Sc2Ni2SnSe (R3m)
functional: PET-OMat-S (machine-learned potential)
remark: without LO-TO splitting
highest zone-center phonon: 249 cm⁻¹

In5B2N7 (R3m)
functional: PET-OMat-S (machine-learned potential)
formation energy: 0.20 eV per atom

Sn3GeTe8 (P2/m)
functional: r2SCAN+rVV10
density of states within about 0.4 eV of the Fermi level: 0.566 states/eV per atom

Sc2GaAl3N6 (C2/m)
functional: PET-OMat-S (machine-learned potential)
lowest optical phonon at the zone centre (negative if imaginary): 156.9 cm⁻¹

Li4HgGeO4 (C2/m)
functional: DFT-PBEsol
lattice constant a: 12.69 Å
lattice constant b: 2.937 Å
lattice constant c: 5.895 Å
density: 5.675 g/cm³
mean distance to the nearest neighbour: 1.927 Å
β of the conventional cell: 103.6 °

SnC (P63mc)
functional: WC
calculated band gap: 1.08 eV

Ag2ZnC4N4S4 (C2/c), -0.75% uniaxial strain along [100]
functional: DFT-PBEsol
volume: 20.0 Å³ per atom
experimental value: unstrained Ag2ZnC4N4S4 (C2/c): volume = 19.50 Å³/atom (178 K, diffraction)

zinc-blende BeSe (F-43m), +2% uniaxial strain along [110]
functional: DFT (LDA)
volume: 16.7 Å³ per atom